BiSb3Se2Te4 in R3m was studied in PBE+D3(BJ), where its formation energy from the elements equals -0.20 eV atom⁻¹.
Within PET-OMat-S (machine-learned potential), CuAuSb in P4/nmm is found to have a cell volume per atom of 20.9 Å³ per atom.
Within PBEsol, BaTaTe3 in P63/mmc is found to have a DOS near EF (about ±0.2 eV) of 0.432 states/eV per atom.
BaBF4I in F-43m was studied in PET-MAD-S 1.6 (machine-learned potential), where its formation energy from the elements equals -3.15 eV atom⁻¹.
HfSSe in C2/m (+1.2% shear strain between [010] and [100]) was studied in rev-vdW-DF2 (remark: doubtful), where its electron band mass equals 0.45 m₀.
Within PBEsol, V3PdCu3Mg in P4mm (biaxially strained by -1.2% in the (001) plane) is found to have a strain along the (001) plane normal of 1.543 %.
Within PBE, NiAs-type PtSb in P63/mmc (biaxially strained by +1% in the (11-20) plane) is found to have a cell volume per atom of 21.6 Å³ per atom. In the lab, unstrained PtSb (P63/mmc) shows a volume of 20.20 Å³/atom (diffraction).
Within PBE, Sr2LaNbO6 in Pmm2 ((001)-plane biaxial strain: +3%, cell clamped out of plane) is found to have a theoretical E_gap of 2.64 eV.
CdZnGa4O8 in F-43m was studied in LDA (remark: doubtful: it includes the strain energy of another functional's geometry), where its formation energy from the elements equals -2.02 eV atom⁻¹.
TaNbSb2 in P1 (P1 ordering, 69% unlike pairs) was studied in MS2 (remark: doubtful: it includes the strain energy of another functional's geometry), where its formation energy from the elements equals -0.15 eV atom⁻¹.
Within revPBE, ScBi2FeO6 in R3 (sheared by +2.25% between the [11-20] and [0001] axes) (remark: not the ground state) is found to have a maximum spin magnetic moment on a single atom of 3.960 Bohr magnetons.
Fe2PbSb3O8 in Ama2 was studied in PBE+U, where its formation energy from the elements equals -1.69 eV atom⁻¹.
4H-Ge in P63/mmc (-2% biaxial strain in the (0001) plane) was studied in GFN1-xTB (tight binding), where its theoretical E_gap equals 0.00 eV.
WMoSSe3 in P3m1 was studied in LDA, where its theoretical E_gap equals 0.67 eV.
Within PBE+D3, SnGe3O8 in Immm (-1.2% [010] uniaxial strain) is found to have an electron band mass of 0.20 m₀.
Within r2SCAN, Cs2CdHgCl6 in Fm-3m is found to have an electron band mass of 0.22 m₀.
ScTaO4 in P-4m2 was studied in PBE, where its softest optical mode frequency at q = 0 (negative if unstable) equals -134.9 1/cm, its mean electronic dielectric constant ε∞ equals 6.030, its long-wavelength refractive index n∞ averaged over polarisation directions equals 2.456 and its birefringence (ne − no) equals -0.295.
CsTlF3 in Fm-3m (biaxially strained by -0.8% in the (110) plane) was studied in PBE, where its cell volume per atom equals 22.9 Å³ per atom.
In2AlP3 in P3m1 was studied in GFN1-xTB (tight binding), where its cell volume per atom equals 24.6 Å³ per atom.
SnPbO2 in Cmc21 (biaxially strained by +3% in the (001) plane) was studied in rev-vdW-DF2, where its E_strain equals 8.615 meV per atom and its average in-plane stress (tensile positive) equals 2.564 GPa.
Ti2Sn3S5Se5 in P3m1 ((0001)-plane biaxial strain: +3%, cell clamped out of plane) was studied in PBE+D3(BJ) (remark: doubtful: the gap is so narrow that the bands may be crossed or inverted), where its theoretical direct band gap equals 0.081 eV.
SnSe2 in P63/mmc was studied in LDA, where its DOS near EF (about ±0.2 eV) equals 0.422 states/eV per atom.
Within GFN1-xTB (tight binding), Co3IrSi4 in R3 is found to have a G_VRH of 61.99 GPa, an E_Hill of 165.9 GPa, an elastic constant C11 of 258.5 GPa, an elastic constant C12 of 136.2 GPa, an elastic constant C13 of 130.5 GPa and an elastic constant C33 of 231.9 GPa.
Within LDA, Fe3AlB in Pm-3m is found to have a net magnetization of 0.70 Bohr magnetons per atom.